Formula; Space group; System; Theory; Remark; Mean atomic volume [Å^3/atom]; measured
monoclinic IrPtNi₂Si₄; Pm; -1% strain applied along the [001] axis; MACE-MPA-0 (machine-learned potential); -; 13.6; -
cubic Li₂RhAl; F4̄3m; +1.2% strain applied along the [110] axis; DFT-PBEsol; -; 13.1; unstrained Li2RhAl (F-43m): volume 13.57 Å³/atom (diffraction)
cubic SiO₂; P2₁3; -1.2% strain applied along the [110] axis; non-SCC DFTB (tight binding); doubtful; 13.7; unstrained SiO2 (P213): volume 15.29 Å³/atom (diffraction)
tetragonal PbCdSTe; P4/mmm; pressurized to 1 GPa; DFT-PBEsol; -; 26.3; -
tetragonal LaLuAl₂O₆; I4̄2m; -; MACE-MPA-0+D3(BJ) (machine-learned potential); -; 10.4; -
monoclinic Se; C2/m; -; DFT (r2SCAN); -; 22.9; Se (P21/c): volume 30.28 Å³/atom (diffraction)
gamma-CuI; -; pressurized to 4 GPa; PET-OMAD-S+D3(BJ) (machine-learned potential); -; 23.9; CuI (F-43m) at ambient pressure: volume 29.08 Å³/atom (diffraction)
BaSrZr2O6; Imm2; -; BLYP; -; 15.1; -
fcc Cu; -; -; EAM (force field); -; 11.8; volume 11.79 Å³/atom (293 K, diffraction)
CsLiMn3O6; C2; -; DFT-PBEsol; -; 12.8; -
monoclinic CrFe₄; C2/m; -; MEAM (force field); -; 11.8; -
tetragonal La₂WO₆; I4̄2m; +2% biaxial strain parallel to (001); DFT-PBEsol; -; 16.6; unstrained La2WO6 (Pmn21): volume 15.04 Å³/atom (298 K, diffraction)
TiVO4; I-4m2; -2.4% uniaxial strain along [001]; MACE-MPA-0 (machine-learned potential); -; 11.5; -
wurtzite MgTe; P63mc; -; DFT-PBE; -; 34.6; volume 32.42 Å³/atom (diffraction)
ScCo4Si; P-6m2; -2.4% biaxial strain in the (0001) plane; PET-OMat-S (machine-learned potential); -; 12.5; -
monoclinic Li₃Ni₄NbO₈; C2/m; opposite spins on successive (010) layers; DFT-PBE; -; 9.4; -